Calculated properties

DFT (LDA) predicts that trigonal tantalum nickel arsenide (TaNi₂As₂) (space group P3̄m1) has an average DOS within approximately ±0.2 eV of the Fermi level of 0.455 states/eV per atom.
DFT-PBEsol predicts that orthorhombic intermetallic LuPb (space group Cmcm) (fixed ScPb cell) has an average DOS within approximately ±0.2 eV of the Fermi level of 0.501 states/eV per atom and a mean Fermi speed of 5.219 10⁵ m/s.
SOGGA gives cubic calcium magnesium nitride (Ca₃MgN) (space group Pm3̄m) a volume per atom of 24.3 Å³ per atom.
PET-OMAD-S (machine-learned potential) gives orthorhombic intermetallic HfZr₃ (space group Pmm2) a ΔHf of 0.00 eV atom⁻¹.
HSE12s predicts that InGa2B2P5 (space group R3m) has a theoretical E_gap of 0.72 eV.
DFT-PBEsol gives cubic niobium osmium arsenide (NbOsAs) (space group F4̄3m) a volume per atom of 17.6 Å³ per atom.
rVV10 gives hexagonal W₃Se₂Te₄ (space group P6̄m2) (-2.4% strain along [0001], no Poisson relaxation) a total energy per atom referenced to zero strain of 2.718 meV atom⁻¹ and an applied uniaxial stress (σ > 0 for tension) of -1.527 GPa.
SevenNet-0+D3(BJ) (machine-learned potential) gives tetragonal LiSr₂PO (space group P4/mmm) an elastic stiffness constant C44 of 27.51 GPa, a Poisson's ratio νH in the Hill approximation of 0.285, a longitudinal sound velocity vl (polycrystalline) of 5.129 km s⁻¹, a S-wave velocity of the polycrystalline material of 2.811 km s⁻¹ and a Debye temperature from elastic constants of 342.3 K.
DFT-PBEsol predicts that monoclinic scandium hafnium zirconium nitride (Sc₄HfZrN₄) (space group C2/m) has a ΔHf of -1.65 eV atom⁻¹.
DFT-HSE06 predicts that orthorhombic Pb₂Sb₂O₄BrCl (space group Amm2) (remark: doubtful: it includes the strain energy of another functional's geometry) has a mixing energy relative to PbSbO₂Br and PbSbO₂Cl in the Cmcm structure of 2.441 meV atom⁻¹.
DFT-HSE06 gives rhombohedral intermetallic Ti₂V₃Mn (space group R3̄m) (remark: without LO-TO splitting) a highest phonon wavenumber at q = 0 (without LO–TO splitting) of 359 cm^-1.
DFT-PBEsol predicts that orthorhombic HfSnGe₂O₈ (space group Cmm2) (remark: without LO-TO splitting) has a highest phonon wavenumber at q = 0 (without LO–TO splitting) of 798 cm^-1.
PET-OMAD-S (machine-learned potential) predicts that CdSbP (space group I212121) has a lowest zone-center optical phonon frequency (negative if imaginary) of 71.81 cm^-1.
DFT-r2SCAN gives hexagonal CdS (+2% strain along [0001], no Poisson relaxation) (remark: without LO-TO splitting) a highest phonon wavenumber at q = 0 (without LO–TO splitting) of 286 cm^-1. Experimentally, CdS (F-43m) has a highest zone-centre phonon of 246 cm⁻¹ (film, 4.1 nm, 100 K, in situ resonant Raman).
DFT-HSE06 predicts that orthorhombic Ag₂HgSiS₂Se₂ (space group Fmm2) (remark: doubtful: it includes the strain energy of another functional's geometry) has a ΔHf of -0.39 eV atom⁻¹.
DFT-HSE06 gives MgYAu2Cd2 (space group P-3m1) (+1% biaxial strain in the (0001) plane) a theoretical E_gap of 0.00 eV.